DFT results

Compound, Space group, Case, Method, Remark, Result, expt.
Al3PSb2, P3m1, "+1.6% uniaxial strain along [0001], other dimensions held", DFT (PBEsol), -, E(ε) − E(0) 2.437 meV per atom; applied uniaxial stress (σ > 0 for tension) 1.896 GPa, -
NbAgNa2O4, I-42m, -, GAM, -, "lowest optical phonon frequency at Γ (imaginary shown as negative) 53.82 cm⁻¹; orientationally averaged electronic relative permittivity εr,∞ 3.106; direction-averaged n(0) 1.762; ne − no -0.165", -
LaIr2Ga2, I4/mmm, -, r2SCAN meta-GGA, -, average volume per atom 19 Å^3/atom, -
NiAu2Si, I4/mmm, -, vdW-DF3-opt2, doubtful: the cell is unstable against strain in DFT, C11 72.84 GPa; C12 249.2 GPa; C13 135.9 GPa; C33 155.9 GPa; C44 21.52 GPa, -
Pb3SnCaS5, Imm2, -, PET-MAD-S 1.6 (machine-learned potential), -, average volume per atom 26 Å^3/atom, -
TiTa4, R-3m, -2.4% biaxial strain in the (0001) plane, HISS, -, lowest optical phonon frequency at Γ (imaginary shown as negative) 85.48 cm⁻¹, -
HgNaSbS4, I-4, constrained to the NaHgPS4 lattice, DFT (PBEsol), -, "lowest optical phonon frequency at Γ (imaginary shown as negative) 36.31 cm⁻¹; orientationally averaged electronic relative permittivity εr,∞ 5.665; direction-averaged n(0) 2.380; ne − no -0.056", -
MgTi2Rh, P4mm, at 6 GPa, revTPSS, -, average volume per atom 15 Å^3/atom, -
Ga2Y2ScN5, R3m, -, HSE06 hybrid DFT, -, average volume per atom 15 Å^3/atom, -
LaGe, P21/m, -, DFT (PBEsol), -, average volume per atom 26 Å^3/atom, LaGe (Cmcm): volume = 26.46 Å³/atom (diffraction)
Au2Se, P-3m1, -, r2SCAN meta-GGA, -, "ρ 13.03 g/cm^3; average nearest-neighbour interatomic distance 2.713 Å; length of lattice vector a 3.800 Å; unit cell dimension c 4.819 Å; ⟨dNN⟩ (Au site, 6-fold coordination) 2.722 Å", -
Al2CuMo3, Amm2, -, DFT (PBEsol), -, lowest optical phonon frequency at Γ (imaginary shown as negative) 96.65 cm⁻¹, -
wurtzite indium(III) nitride, P63mc, -, PBE0, -, computed Eg (direct) 1.372 eV, band gap = 0.7 eV (photoluminescence)
ilmenite LN, -, +2% biaxial strain parallel to (11-20), PBEsol+DMFT, -, maximum long-time d-shell magnetic moment in the paramagnetic phase 0.000 μ_B; maximum equal-time d-shell moment 1.366 μ_B, -
In2Ga2As2PSb, P2, -, r2SCAN meta-GGA, -, lowest optical phonon frequency at Γ (imaginary shown as negative) 54.70 cm⁻¹, -
Sn2SrBaN4, I-4, -, rev-vdW-DF2, -, hole effective mass (harmonic mean over directions) 1.101 mₑ, -
TiHf2Se3S3, P1, -, HSE06+D3(BJ), -, mixing enthalpy with respect to R-3 Hf2TiSe6 and R-3 Hf2TiS6 3.115 meV per atom, -
Al6N5P, P31m, +1.2% biaxial strain in the (0001) plane, PET-OMAD-S (machine-learned potential), -, average volume per atom 12 Å^3/atom, -
Cu2SiS3, Cmc21, uniaxial [100] strain of +2%, r2SCAN meta-GGA, -, average volume per atom 18 Å^3/atom, -
Ti2SiN, R3m, -, r2SCAN meta-GGA, -, density of states within about 0.2 eV of the Fermi energy 0.289 states/eV per atom; Fermi velocity averaged over the Fermi surface 5.824 10⁵ m/s; Drude plasma energy ħω_p averaged over directions 4.812 eV; ab-plane unscreened plasma frequency 5.728 eV; intraband plasma frequency ωp (E ∥ c) 1.963 eV; orientationally averaged ρλ figure of merit 14.21 10⁻¹⁶ Ω m², -
ZrTa2SiC2, P63mc, -, HSE06 hybrid DFT, doubtful: it includes the strain energy of another functional's geometry, formation energy from the elements -0.8 eV atom⁻¹, -
SnTiHfO6, P312, 1.5 GPa, r2SCAN meta-GGA, -, "lowest optical phonon frequency at Γ (imaginary shown as negative) 62.12 cm⁻¹; orientationally averaged electronic relative permittivity εr,∞ 5.045; direction-averaged n(0) 2.246; ne − no -0.206", -
Li4Cs2AsSb, Pmm2, -, r2SCAN meta-GGA, -, formation energy from the elements -0.7 eV atom⁻¹, -
LuHBrI, P63mc, -, vdW-DF, -, computed Eg (direct) 3.531 eV, -
Ga2In2AsP2Sb, P2, -, mBJ, -, computed Eg (direct) 0.731 eV, -
YAu, Cmcm, -, r2SCAN meta-GGA, -, average volume per atom 24 Å^3/atom, YAu (Pm-3m): volume = 22.54 Å³/atom (diffraction)
RuFe3Si4, Im-3m, -, RPA@r2SCAN, -, mixing enthalpy with respect to Pm-3m FeSi and Pm-3m RuSi 36.78 meV per atom, -
B4PAsSb2, Pmm2, -, mTASK, -, computed Eg 0.4 eV, -
AuV2, C2/m, uniaxial [001] strain of -1.6%, PET-OMat-S (machine-learned potential), -, E(ε) − E(0) 0.971 meV per atom; applied uniaxial stress (σ > 0 for tension) -1.373 GPa, -
Sc2Hg2Ag2TeS5, P1, -, DFT (PBEsol), -, electron effective mass 0.27 mₑ, -
AgNaGe2H6, Pm, -, r2SCAN meta-GGA, -, "⟨dNN⟩ (Ag site, 9-fold coordination) 2.787 Å", -
Al3Cu4W, I4/mmm, -, SevenNet-l3i5 (machine-learned potential), -, lowest optical phonon frequency at Γ (imaginary shown as negative) 109.6 cm⁻¹, -